{"formula": "AlB2-type zirconium boride", "xc": "DFT (PBEsol)", "C33 [GPa]": 450.6, "C44 [GPa]": 263.7, "frequency of the highest optical mode at Γ in the computed cell [cm-1]": 782.8, "ν (Hill average)": 0.135, "longitudinal sound speed in the polycrystalline material [km/s]": 9.623, "aggregate shear-wave velocity V_S [km/s]": 6.253, "measured": "C33 436 GPa (single crystal, 300 K, rectangular parallelepiped resonance), C44 248 GPa (hexagonal), Poisson's ratio 0.144 (AlB2 type)"}